Compound  Symmetry  Theory  Theoretical band gap [eV]  expt.
HfONH  Pnma  HSE06  3.85  -
TeBr₂Cl₂  I-42m  HSE06  3.61  -
vacancy-ordered double perovskite Cs₂TeBr₆  Fm-3m  HSE06  2.51  optical gap 2.2 eV (optical)
B₂SeS  R3m  an optimally tuned hybrid with spin-orbit coupling  3.18  -
CaSiN2  Pna21  HSE06  4.77  CaSiN2 (Pbca): optical gap 4.5 eV (at an unstated temperature, by diffuse reflectance)
Bi2AuO2I3  P4/nmm  HSE06  1.13  -
La₂HfO₅  Cmcm  PBE  3.10  -
double perovskite Ca₂AlTaO₆  -  HSE06  5.91  -